Calculated properties

| Crystal | Symmetry | Case | measured | Method | Remark | Result |
|---|---|---|---|---|---|---|
| NaCl-type neptunium antimonide | - | - | - | HSE12s | doubtful | elastic stiffness constant C11 229.1 GPa; elastic stiffness constant C12 133.1 GPa; elastic stiffness constant C44 -5.45 GPa |
| C₃H₆N₈ | P1̄, #2 | (001) biaxial strain, ε = +1% | - | HISS | - | conduction-band effective mass 3.65 m_e |
| FeWP₂ | P6̄m2, #187 | - | - | DFT-HSE06 | doubtful: it includes the strain energy of another functional's geometry | formation energy -0.09 eV/atom |
| Ir₄Cd₃Si | I4/mmm, #139 | - | - | DFT-r2SCAN | - | incompressibility 199 GPa |
| LaHgPb | P6₃mc, #186 | - | - | DFT-HSE06 | without LO-TO splitting | ω_max(Γ) 129 cm-1 |
| MgIn₂SeSTe₂ | Pc, #7 | - | - | MACE-MPA-0+D3(BJ) (machine-learned potential) | - | atomic volume 30.7 A^3/atom |
| UCu₂Ge₂ | P4/nmm, #129 | - | UCu2Ge2 (I4/mmm): saturation moment per atom 0.348 μB (single crystal, 2 K, SQUID magnetometry) | DFT-r2SCAN | doubtful: the cells may be in different spin or electronic states, so their differences needn't come from the stated change | total magnetic moment per atom 0.52 μB per atom |
| Mo₂Ge₃ | C2/m, #12 | - | - | DFT-PBEsol | - | formation energy -0.07 eV/atom |
| TiNiAl₆ | C2/m, #12 | C2/m configuration, 83% heteroatomic pairs | - | HSE12s | doubtful: it includes the strain energy of another functional's geometry | energy relative to the C2/m ordering with 50% unlike pairs 4.249 meV atom⁻¹ |
| SrZrIrAl | F4̄3m, #216 | - | - | DFT-HSE06 | - | atomic volume 19.3 A^3/atom |
| Sc₄ZrAg | P4/mmm, #123 | - | - | MACE-MPA-0 (machine-learned potential) | - | elastic stiffness constant C44 44.24 GPa; Poisson's ratio from the Hill-averaged bulk and shear moduli 0.259; speed of sound (longitudinal, polycrystalline) 4.518 km s⁻¹; aggregate shear-wave velocity V_S 2.578 km s⁻¹; Debye characteristic temperature from elastic data 299.1 K |
| CoNi₃GeSi₃ | R3, #146 | - | - | DFT-r2SCAN | - | cell parameter a 6.338 Å; unit-cell parameter c 7.783 Å; ρ 7.210 g/cc; average nearest-neighbour interatomic distance 2.344 Å; shortest Ni–X distance (X in the first shell) 2.341 Å; longest Ni bond length in the first coordination shell 2.810 Å |
| La₆PAs₅ | C2/m, #12 | - | - | PET-MAD-S 1.6 (machine-learned potential) | - | incompressibility 61 GPa |
| Cd₃Pb₃Se₂Te₄ | Cm, #8 | in the Cd₃Hg₃Se₂Te₄ lattice | - | optPBE-vdW | - | calculated E_g^dir 0.799 eV |
| MgMnSe2 | P-4m2 | at 1.5 GPa | - | QSGW | - | calculated band gap 3.57 eV |
| Pd₃IrGe₄ | C2/m, #12 | - | - | DFT-r2SCAN | - | formation energy -0.28 eV/atom |
| C₈H₆Se₂ | P2₁/c, #14 | in the C₈H₆S₂ lattice | - | r2SCAN+D4 | - | m_h* (harmonic average over directions) 2.637 m_e |
| Pd3Sn | Fm-3m | on the lattice of Cu3Sn | - | BEEF-vdW | - | calculated band gap 0.00 eV |
| wurtzite zinc polonide | - | (0001) biaxial strain, ε = +1% | - | r2SCAN0 | - | calculated E_g^dir 1.421 eV; strain energy 1.883 meV atom⁻¹; mean in-plane stress σ_∥ (positive = tensile) 0.939 GPa |
| ordered Cd₀.₂₅Mg₀.₅Zn₀.₂₅Te | Pmm2, #25 | - | - | MS1 | - | m_h* (harmonic average over directions) 0.326 m_e |
| LaCuTa₂O₇Cl | P4/mmm, #123 | - | - | DFT-HSE06 | - | total magnetic moment per atom 0.08 μB per atom |
| ordered Sc₀.₅Ga₀.₂₅Al₀.₂₅N | P4mm, #99 | - | - | DFT-PBEsol | - | calculated band gap 0.21 eV |
| TeSe₃O₈ | C2, #5 | - | - | DFT-r2SCAN | - | m_h* (harmonic average over directions) 2.304 m_e |
| Ba₄Hf₃O₁₀ | I4/mmm, #139 | - | - | DFT-HSE06 | - | calculated E_g^dir 5.317 eV |
| LaAg₂Al₂ | I4/mmm, #139 | - | - | PET-MAD-S 1.6 (machine-learned potential) | doubtful: it relaxed to a cell whose proportions differ from the given one's by over 8% | elastic stiffness constant C44 42.36 GPa; Poisson's ratio from the Hill-averaged bulk and shear moduli 0.341; speed of sound (longitudinal, polycrystalline) 4.182 km s⁻¹; aggregate shear-wave velocity V_S 2.054 km s⁻¹; Debye characteristic temperature from elastic data 248.1 K |
| Hf4MgGaN2 | P-6m2 | - | - | DFT-r2SCAN | - | density of states within about 0.2 eV of the Fermi energy 0.401 states/eV per atom |
| MnFe₄Pt₃Co₄ | Pmmm, #47 | - | - | DFT-HSE06 | doubtful: it relaxed to a cell whose proportions differ from the given one's by over 8% | calculated band gap 0.00 eV |
| MnMoAs₂ | Pmn2₁, #31 | ↑↓↑↓ spin order | - | DFT (LDA) | - | total magnetic moment per atom 0.00 μB per atom |
| IrPb | Cmcm, #63 | - | - | PET-OMAD-S (machine-learned potential) | - | incompressibility 137 GPa |
| Mn₂RhAuSb₂ | P4̄m2, #115 | - | - | DFT-r2SCAN | - | total magnetic moment per atom 1.39 μB per atom |
| Sr₂HfH₈ | C2/m, #12 | - | - | RPA@r2SCAN | - | formation energy -0.24 eV/atom |
| Co₃Pt | I4/mmm, #139 | uniaxial strain ∥ [001]: -4.5% | - | DFT-PBEsol | - | σ_uniaxial (tensile > 0) -8.642 GPa |